Calculated properties

Task: estimate the PBEsol+U result for Ti4N3O in No. 65 (constrained to the Ti4C3O lattice).
Answer: density of states within about 0.2 eV of the Fermi level 0.409 states/eV per atom

Q: What does DFT-PBEsol give for Fe5Co2 in No. 12 (-1.5% uniaxial strain parallel to [010])?
A: The volume is 10.9 Å³/atom.

Task: estimate the DFT-PBEsol result for CoCu3Al6 in No. 156 (-0.5% uniaxial strain parallel to [1-100]).
Answer: volume 14.1 Å³/atom

Task: estimate the DFT-r2SCAN result for sphalerite (zinc sulfide).
Answer: formation energy -1.00 eV/atom
As measured, it has a formation enthalpy of -206 kJ/mol (298 K, thermochemical tables).

Q: What does r2SCAN+rVV10 give for ordered Hf0.5Zr0.5Fe2 in No. 216 ([001] axis strained by +2%, remaining dimensions unchanged)?
A: The density of states within about 0.2 eV of the Fermi level is 0.532 states/eV per atom, the spin polarisation near the Fermi level is 3.08 %, the largest spin moment on one atom is 2.499 μB, the orbital moment of the most magnetic element is 0.048 μB, the energy relative to the unstrained cell is 4.512 meV/atom and the uniaxial stress, positive in tension is 4.872 GPa.

Task: estimate the DD-r2SCANH result for C4H4N2O3 in P-1.
Answer: theoretical smallest direct gap 5.485 eV

Task: estimate the MVS result for α-iron (-0.8% uniaxial strain parallel to [111]).
Answer: density of states within about 0.2 eV of the Fermi level 0.617 states/eV per atom, mean Fermi velocity 5.051 10⁵ m/s, spin polarisation near the Fermi level -62.93 % and largest spin moment on one atom 2.671 μB
Measurements on unstrained Fe (Im-3m) find an ordered moment of 2.18 μB (for Fe, net of 3d and 4s parts, neutron diffraction).

Q: What does CAM-B3LYP give for stibnite antimony trisulfide in No. 62?
A: The onset of strong absorption (10 per μm) is 4.455 eV, the reflectance at 589 nm is 26.73 %, the refractive index at 589 nm is 3.141, the extinction coefficient at 589 nm is 0.000, the refractive index at 193 nm is 3.298 and the extinction coefficient at 193 nm is 3.502.
When it is measured, the refractive index is 3.308 (at 1550 nm, crystalline state, ellipsometry).

Task: estimate the SCAN result for RbMnS2 in No. 119 (constrained to the RbMnSe2 lattice).
Answer: net magnetic moment 1.00 μB/atom

Q: What does SevenNet-l3i5 (machine-learned potential) give for CaPd3Si2 in P6/mmm?
A: The lowest optical phonon at the zone centre (negative if imaginary) is 43.59 cm⁻¹.

Task: estimate the MACE-MPA-0 (machine-learned potential) result for Zr2CoPtCu2Ga2 in P-4m2 (remark: doubtful: it relaxed to a cell whose proportions differ from the given one's by over 8%).
Answer: lowest optical phonon at the zone centre (negative if imaginary) 65.36 cm⁻¹

Task: estimate the SevenNet-0 (machine-learned potential) result for NbV2Ge6 in No. 21 ((010) in-plane biaxial strain of -1.5%).
Answer: energy relative to the unstrained cell 5.149 meV/atom and mean in-plane stress, positive in tension -3.615 GPa